First-principles data

GGA-PBE gives Cu2AlSb in Pmn2_1 (on the lattice of Ni2AlSb) a mean nearest-neighbour distance of 2.510 Å and an average distance from the Cu site to its first coordination shell of 2.656 Å.

DFT-LDA predicts that SnZnS2 in P4/mmm has a formation energy per atom of -0.11 eV atom⁻¹.

GGA-PBEsol gives ordered Mg0.5Zn0.5O in Cm a CBM effective mass of 0.27 mₑ.

GGA-PBE predicts that ordered Ge0.1Si0.9 in R3m (-2% uniaxial strain along [1-100]) has an E_strained − E_unstrained of 4.143 meV/atom and a uniaxial normal stress (compression negative) of -3.160 GPa.

CHGNet 0.3.0 (machine-learned potential) gives Sr2HfTiO6 in I4/m (-0.5% biaxial strain in the (001) plane) an atomic volume of 13.0 Å^3/atom.

In experiments on MgCl2 (R-3m), the volume is 21.88 Å³/atom (diffraction). DFT-LDA gives alpha-MgCl2 in R-3m an atomic volume of 20.9 Å^3/atom.

When unstrained LuVO4 (I41/amd) is measured, the band gap is 3.79 eV (normal-incidence reflectance maximum). HSEsol gives zircon LuVO4 (+3% uniaxial strain along [001]) a computed direct band gap of 4.250 eV.

PET-OMAD-S+D3(BJ) (machine-learned potential) predicts that Zn4SeTe3 in Pmm2 has a B_0 of 57 GPa.

GGA-PBE gives Ta3NiAl2B in Fd-3m an atomic volume of 14.4 Å^3/atom.

SevenNet-0 (machine-learned potential) gives ZrMnCoAl in F-43m a formation energy per atom of -0.40 eV atom⁻¹.

PBE+D3 predicts that ordered In0.5Ga0.5S in P-6m2 has an atomic volume of 24.5 Å^3/atom.

rigid-ion Morse (force field) predicts that SnGeSi2O8 in Cmm2 (-3% uniaxial strain along [100], other dimensions held) has an E_strained − E_unstrained of 14.08 meV/atom and a uniaxial normal stress (compression negative) of -16.65 GPa.

revTPSS predicts that FeCoMnNi in Pmmm (+1% uniaxial strain along [100]) has a computed band gap of 0.00 eV.

PET-MAD-S 1.6 (machine-learned potential) gives antiperovskite Sr3SnO (-3% uniaxial strain along [110]) an atomic volume of 26.9 Å^3/atom.

When SrTiO3 (Pm-3m) at ambient pressure is measured, the smallest direct gap is 3.74 eV (photoelectrolysis quantum efficiency). r²SCANh predicts that SrTiO3 in P4mm (at 15 GPa) has a computed direct band gap of 3.546 eV.

GGA-PBE gives BaCaTi2O6 in Pmm2 a density of 4.697 g/cm^3, a mean nearest-neighbour distance of 2.022 Å, a unit cell dimension a of 3.882 Å, a b-axis lattice constant of 7.780 Å, a c-axis length of 4.321 Å and a mean Ca-site bond distance (CN = 12) of 2.806 Å.

GGA-PBE predicts that MoReTe4 in P-6m2 has a total density of states (TDOS) at E_F of 0.601 states/eV per atom, a spin polarization P close to the Fermi level of 43.87 % and a largest atomic spin magnetic moment of 0.478 Bohr magnetons.

GGA-PBE gives Cs2Ag2Br5I in Fmm2 (remark: without LO-TO splitting) a highest Γ-point phonon frequency of 215 1/cm.

PET-MAD-S 1.6 (machine-learned potential) predicts that ZrTaSi2 in Pmm2 (at 2.5 GPa) has an atomic volume of 16.6 Å^3/atom.

HSE06@PBE gives CsLiTa2O6 in R32 (on the lattice of RbLiTa2O6) a computed band gap of 3.96 eV.

vdW-DF-cx gives ordered W0.5Mo0.5N in P6_3/mmc (+3% biaxial strain in the (0001) plane, other dimensions held) a computed band gap of 0.00 eV.

PW91 predicts that Ta3W4Ag in Pm (+1% uniaxial strain along [010]) has a D(E) averaged from about 0.2 eV below to about 0.2 eV above E_F of 0.712 states/eV per atom.

r²SCAN predicts that a sheet of InTe has a VBM depth below vacuum of 5.67 eV.

HSE gives Ge5HfN8 in R-3m a computed direct band gap of 2.234 eV.

GGA-PBEsol predicts that PtTe2 in Pa-3 (remark: doubtful) has a G_Hill of 38.51 GPa, a Young's modulus E in the Hill approximation of 103.4 GPa, an elastic modulus C11 of 155.8 GPa, an elastic modulus C12 of 85.67 GPa, an elastic modulus C44 of 40.98 GPa and a Voigt-Reuss-Hill Poisson ratio ν_VRH of 0.342.

GW (G0W0@PBEsol) predicts that AlBAs2 in R3m has a computed band gap of 0.99 eV.

GLLB-SC predicts that SrSnO3 in Pm-3m (at 20 GPa) (remark: doubtful) has a m_h* (harmonic average over directions) of 1.297 mₑ.

r²SCAN gives RbKNb2O6 in P4/mmm a unit cell dimension a of 5.683 Å, a c-axis length of 4.018 Å, a density of 5.200 g/cm^3, a mean nearest-neighbour distance of 2.174 Å, a d_min(Rb–first shell) of 2.842 Å and a longest Rb bond length in the first coordination shell of 2.853 Å.

As measured, WSi2 (I4/mmm) has a = 3.212, c = 7.88 Å (tetragonal) and a density of 9.86 g/cm³. GGA-PBE gives α-WSi2 a unit cell dimension a of 3.227 Å, a c-axis length of 7.865 Å, a density of 9.729 g/cm^3 and a mean nearest-neighbour distance of 2.612 Å.

PET-OMat-S (machine-learned potential) gives LaRh3 in R-3m (+2% uniaxial strain along [11-20]) an E_strained − E_unstrained of 2.625 meV/atom and a uniaxial normal stress (compression negative) of 2.397 GPa.

PET-OMat-S (machine-learned potential) gives W2CrO9 in P4/mmm a softest optical mode frequency at q = 0 (negative if unstable) of -235.2 1/cm.

As measured, HfN (Fm-3m) has a shear modulus of 141 GPa (isotropic average), a Young's modulus of 420 GPa (ceramic, 298 K, stoichiometric, porosity unknown) and a Poisson's ratio of 0.28 (sound velocity). DFT-LDA predicts that HfN in P6_3mc has a D(E) averaged from about 0.2 eV below to about 0.2 eV above E_F of 0.699 states/eV per atom, an avg. Fermi velocity v_F of 3.864 10⁵ m/s, a G_Hill of 37.94 GPa, a Young's modulus E in the Hill approximation of 107.3 GPa, a Voigt-Reuss-Hill Poisson ratio ν_VRH of 0.414 and a polycrystalline P-wave velocity of 4.782 km/s.